{"formula": "Cd₅Se₃Te₂", "sg": "Imm2", "xc": "HSE06@PBE", "calculated smallest direct gap [eV]": 0.941, "lab value": "CdSe0.6Te0.4 (hexagonal, P63mc): band gap = 1.55 eV (film, optical absorption)"}
{"formula": "(11-20) Ga₂AlP₂As surface", "sg": "P3m1", "case": "slab thickness = 4.0 Å", "xc": "HSE06@PBE", "calculated smallest direct gap [eV]": 2.732}
{"formula": "Zn₂PI", "sg": "R3m", "case": "two-dimensional structure, 3L", "xc": "PBE+D3(BJ)", "calculated smallest direct gap [eV]": 0.975}
{"formula": "(010) SiO₂ surface", "sg": "Cc", "case": "slab thickness = 13.2 Å", "xc": "HSE06@PBE", "calculated smallest direct gap [eV]": 3.455, "lab value": "bulk SiO2 (P42/mnm): optical gap = 8.75 eV (single crystal, 290 K, optical absorption threshold)"}
{"formula": "(11-20) MgHgSe₂ surface", "sg": "P3m1", "case": "slab thickness = 8.5 Å", "xc": "HSE06@PBE", "calculated smallest direct gap [eV]": 2.325}
{"formula": "SrBaH₄", "sg": "P4/mmm", "xc": "DFT-PBEsol", "calculated smallest direct gap [eV]": 0.840}
{"formula": "(11-20) B₂NP surface", "sg": "R3m", "case": "slab thickness = 8.6 Å", "xc": "rSCAN", "calculated smallest direct gap [eV]": 1.346}
{"formula": "(010) BaH₂ surface", "sg": "Pnma", "case": "slab thickness = 4.1 Å", "xc": "PBE0", "calculated smallest direct gap [eV]": 4.189}
{"formula": "LaTaO4", "sg": "I-4m2", "case": "(100) surface, 8.0 Å film", "xc": "DFT-PBEsol", "calculated smallest direct gap [eV]": 3.946}
{"formula": "(100) CdZn₂S₃ surface", "sg": "I-4m2", "case": "slab thickness = 5.9 Å", "xc": "PBEsol+D3(BJ)", "calculated smallest direct gap [eV]": 1.974}
{"formula": "In₂GaAs₃", "case": "thin (11-20)-oriented layer, ~11 Å slab cut parallel to {110} of the cubic parent structure, with Sb occupying the outermost As sites", "xc": "optB86b-vdW", "calculated smallest direct gap [eV]": 0.528}
{"formula": "(100) Ca₃H₂I₄ surface", "sg": "I4/mmm", "case": "slab thickness = 13.4 Å", "xc": "DFT-r2SCAN", "calculated smallest direct gap [eV]": 3.004}